Calculated properties

formula & space group & method & remark & result & measured \\
\hline
Ta2NiAs & No. 11 & r²SCAN & metallic, and in good metals electrons carry most of the heat & electronic thermal conductivity by Wiedemann Franz at 300 K 19 W/(m K); bulk over shear modulus 2.23; longitudinal sound speed 5.15 km/s; transverse sound speed 2.73 km/s; mean sound speed 3.05 km/s; Debye temperature 367 K; minimum lattice thermal conductivity 0.96 W/(m K) & - \\
Li3Al2 & R-3m & r²SCAN & metallic, and in good metals electrons carry most of the heat & electronic thermal conductivity by Wiedemann Franz at 300 K 69 W/(m K); bulk over shear modulus 1.06; longitudinal sound speed 7.62 km/s; transverse sound speed 4.93 km/s; mean sound speed 5.41 km/s; Debye temperature 637 K; minimum lattice thermal conductivity 1.5 W/(m K) & - \\
SrRhIrGe2 & No. 119 & r²SCAN & metallic, and in good metals electrons carry most of the heat & electronic thermal conductivity by Wiedemann Franz at 300 K 43 W/(m K); bulk over shear modulus 1.46; longitudinal sound speed 4.49 km/s; transverse sound speed 2.69 km/s; mean sound speed 2.97 km/s; Debye temperature 331 K; minimum lattice thermal conductivity 0.77 W/(m K) & - \\
Ba2Ga & No. 139 & r2SCAN+rVV10 & metallic, and in good metals electrons carry most of the heat & electronic thermal conductivity by Wiedemann Franz at 300 K (PBEsol) 21 W/(m K); bulk over shear modulus 1.61; longitudinal sound speed 2.52 km/s; transverse sound speed 1.47 km/s; mean sound speed 1.63 km/s; Debye temperature 139 K; minimum lattice thermal conductivity 0.25 W/(m K) & - \\
Ti3ZnN & Cmcm & r²SCAN & metallic, and in good metals electrons carry most of the heat & electronic thermal conductivity by Wiedemann Franz at 300 K 17 W/(m K); bulk over shear modulus 1.51; longitudinal sound speed 7.41 km/s; transverse sound speed 4.39 km/s; mean sound speed 4.87 km/s; Debye temperature 608 K; minimum lattice thermal conductivity 1.6 W/(m K) & - \\
Sr2Zn2Al & No. 71 & r²SCAN & metallic, and in good metals electrons carry most of the heat & electronic thermal conductivity by Wiedemann Franz at 300 K (PBEsol) 19 W/(m K); bulk over shear modulus 1.61; longitudinal sound speed 3.84 km/s; transverse sound speed 2.24 km/s; mean sound speed 2.48 km/s; Debye temperature 248 K; minimum lattice thermal conductivity 0.52 W/(m K) & - \\
Co2TiGe & No. 225 & r²SCAN & metallic, and in good metals electrons carry most of the heat & electronic thermal conductivity by Wiedemann Franz at 300 K (PBEsol) 17 W/(m K); bulk over shear modulus 2.01; longitudinal sound speed 6.40 km/s; transverse sound speed 3.50 km/s; mean sound speed 3.90 km/s; Debye temperature 505 K; minimum lattice thermal conductivity 1.4 W/(m K) & - \\
ScPd2Ga & No. 194 & r²SCAN & metallic, and in good metals electrons carry most of the heat & electronic thermal conductivity by Wiedemann Franz at 300 K 31 W/(m K); bulk over shear modulus 3.72; longitudinal sound speed 4.76 km/s; transverse sound speed 2.12 km/s; mean sound speed 2.39 km/s; Debye temperature 277 K; minimum lattice thermal conductivity 0.76 W/(m K) & - \\
SrAg2Zn3 & P6/mmm & r²SCAN & metallic, and in good metals electrons carry most of the heat & electronic thermal conductivity by Wiedemann Franz at 300 K 51 W/(m K); bulk over shear modulus 2.45; longitudinal sound speed 3.85 km/s; transverse sound speed 1.98 km/s; mean sound speed 2.22 km/s; Debye temperature 245 K; minimum lattice thermal conductivity 0.60 W/(m K) & - \\
HfSn2 & No. 180 & r²SCAN & metallic, and in good metals electrons carry most of the heat & electronic thermal conductivity by Wiedemann Franz at 300 K 38 W/(m K); bulk over shear modulus 1.66; longitudinal sound speed 4.21 km/s; transverse sound speed 2.44 km/s; mean sound speed 2.71 km/s; Debye temperature 286 K; minimum lattice thermal conductivity 0.64 W/(m K) & - \\
YPdCuSi2 & No. 119 & r²SCAN & metallic, and in good metals electrons carry most of the heat & electronic thermal conductivity by Wiedemann Franz at 300 K 66 W/(m K); bulk over shear modulus 1.98; longitudinal sound speed 5.92 km/s; transverse sound speed 3.25 km/s; mean sound speed 3.63 km/s; Debye temperature 426 K; minimum lattice thermal conductivity 1.1 W/(m K) & - \\
Hf3Si2 & No. 127 & r²SCAN & metallic, and in good metals electrons carry most of the heat & electronic thermal conductivity by Wiedemann Franz at 300 K 21 W/(m K); bulk over shear modulus 1.42; longitudinal sound speed 5.15 km/s; transverse sound speed 3.10 km/s; mean sound speed 3.43 km/s; Debye temperature 390 K; minimum lattice thermal conductivity 0.92 W/(m K) & - \\
Ca5Pd6Ge6 & Im-3m & r²SCAN & metallic, and in good metals electrons carry most of the heat & electronic thermal conductivity by Wiedemann Franz at 300 K 37 W/(m K); bulk over shear modulus 1.77; longitudinal sound speed 4.73 km/s; transverse sound speed 2.68 km/s; mean sound speed 2.98 km/s; Debye temperature 328 K; minimum lattice thermal conductivity 0.77 W/(m K) & - \\
YPd3S4 & Pm-3n & r²SCAN & metallic, and in good metals electrons carry most of the heat & electronic thermal conductivity by Wiedemann Franz at 300 K 7.6 W/(m K); bulk over shear modulus 4.11; longitudinal sound speed 5.05 km/s; transverse sound speed 2.17 km/s; mean sound speed 2.45 km/s; Debye temperature 275 K; minimum lattice thermal conductivity 0.74 W/(m K) & - \\
Rh2Ge & No. 62 & r²SCAN & metallic, and in good metals electrons carry most of the heat & electronic thermal conductivity by Wiedemann Franz at 300 K 12 W/(m K); bulk over shear modulus 2.95; longitudinal sound speed 5.39 km/s; transverse sound speed 2.60 km/s; mean sound speed 2.93 km/s; Debye temperature 362 K; minimum lattice thermal conductivity 1.0 W/(m K) & - \\
half-Heusler MnAuSn & - & r²SCAN & metallic, and in good metals electrons carry most of the heat & electronic thermal conductivity by Wiedemann Franz at 300 K (PBEsol) 67 W/(m K); bulk over shear modulus 3.22; longitudinal sound speed 3.64 km/s; transverse sound speed 1.71 km/s; mean sound speed 1.92 km/s; Debye temperature 207 K; minimum lattice thermal conductivity 0.51 W/(m K) & - \\
CaPt6B2 & No. 191 & r²SCAN & metallic, and in good metals electrons carry most of the heat & electronic thermal conductivity by Wiedemann Franz at 300 K 93 W/(m K); bulk over shear modulus 3.72; longitudinal sound speed 4.20 km/s; transverse sound speed 1.87 km/s; mean sound speed 2.11 km/s; Debye temperature 247 K; minimum lattice thermal conductivity 0.69 W/(m K) & - \\
Rh2ZnIn & P4/mmm & r²SCAN & metallic, and in good metals electrons carry most of the heat & electronic thermal conductivity by Wiedemann Franz at 300 K 190 W/(m K); bulk over shear modulus 2.23; longitudinal sound speed 5.20 km/s; transverse sound speed 2.75 km/s; mean sound speed 3.08 km/s; Debye temperature 372 K; minimum lattice thermal conductivity 0.98 W/(m K) & - \\
PrRh3B2 & P6/mmm & r²SCAN & metallic, and in good metals electrons carry most of the heat & electronic thermal conductivity by Wiedemann Franz at 300 K 20 W/(m K); bulk over shear modulus 2.41; longitudinal sound speed 5.86 km/s; transverse sound speed 3.03 km/s; mean sound speed 3.39 km/s; Debye temperature 424 K; minimum lattice thermal conductivity 1.2 W/(m K) & - \\
W2IrPt & Pmm2 & r²SCAN & metallic, and in good metals electrons carry most of the heat & electronic thermal conductivity by Wiedemann Franz at 300 K 55 W/(m K); bulk over shear modulus 1.78; longitudinal sound speed 5.36 km/s; transverse sound speed 3.04 km/s; mean sound speed 3.38 km/s; Debye temperature 407 K; minimum lattice thermal conductivity 1.0 W/(m K) & - \\
YCo2Si2 & No. 139 & r²SCAN & metallic, and in good metals electrons carry most of the heat & electronic thermal conductivity by Wiedemann Franz at 300 K 60 W/(m K); longitudinal sound speed 7.07 km/s; transverse sound speed 4.24 km/s; mean sound speed 4.69 km/s; Debye temperature 574 K; minimum lattice thermal conductivity 1.5 W/(m K) & - \\
merenskyite (PdTe2) & - & r2SCAN+rVV10 & metallic, and in good metals electrons carry most of the heat & electronic thermal conductivity by Wiedemann Franz at 300 K (r2SCAN) 31 W/(m K); bulk over shear modulus 2.38; longitudinal sound speed 3.47 km/s; transverse sound speed 1.80 km/s; mean sound speed 2.02 km/s; Debye temperature 207 K; minimum lattice thermal conductivity 0.47 W/(m K) & Debye temperature = 207 K (CdI2-type 1T, single crystal, calorimetric, specific heat) \\
TiNbP & No. 62 & r²SCAN & metallic, and in good metals electrons carry most of the heat & electronic thermal conductivity by Wiedemann Franz at 300 K 21 W/(m K); bulk over shear modulus 1.62; longitudinal sound speed 7.44 km/s; transverse sound speed 4.33 km/s; mean sound speed 4.81 km/s; Debye temperature 580 K; minimum lattice thermal conductivity 1.5 W/(m K) & - \\
LaPtP & No. 194 & r²SCAN & metallic, and in good metals electrons carry most of the heat & electronic thermal conductivity by Wiedemann Franz at 300 K 18 W/(m K); bulk over shear modulus 2.48; longitudinal sound speed 4.45 km/s; transverse sound speed 2.28 km/s; mean sound speed 2.55 km/s; Debye temperature 274 K; minimum lattice thermal conductivity 0.65 W/(m K) & - \\